Crystal; Space group; Method; Volume [Å³/atom]; measured
CoNi14Pd; Amm2; r²SCAN; 10.9; -
Pd8Cu3Au8; P-1; r²SCAN; 15.5; -
YSc2InC; P4/mmm; r²SCAN; 20.5; -
Zr4Ru3Ir; Pmmm; r²SCAN; 17.4; -
La2RhIn; Cmcm; r²SCAN; 28.9; -
CaN2Br2; C2/m; r²SCAN+rVV10; 28.6; -
Sc3PtAuIn3; P-6; r²SCAN; 20.7; -
K3MnO3; P21/c; r²SCAN+U; 18.1; volume 18.13 Å³/atom (diffraction)
Li2CuRhO4; P2/m; r²SCAN; 9.3; -
La2GaSb4; P-4m2; r²SCAN+rVV10; 29.0; -
Pu3PbH; Pm-3m; r²SCAN; 23.2; -
NaBiCrMoO8; I-4; r²SCAN; 12.9; -
YMgNi2; Amm2; r²SCAN; 17.8; -
La2MgCo; P4/mmm; r²SCAN; 27.4; -
MnGaSi; I4/mmm; r²SCAN; 13.2; -
ScTi3Pd6; P21/m; r²SCAN; 15.6; -
La3Ag2In; P4/mmm; r²SCAN; 28.8; -
Pt2Cu; Cmcm; r²SCAN; 14.2; -
Ca2Au2Hg3; Cmmm; r²SCAN; 24.3; -
SrBiSe3; P212121; r²SCAN+rVV10; 28.0; -
SrNiRuAs2; I-4m2; r²SCAN; 19.3; -
Sc2Rh; Fd-3m; r²SCAN; 19.3; -
RbFeScS3; Cmcm; r²SCAN; 23.6; -
antiperovskite Y3TlC; -; r²SCAN; 23.7; -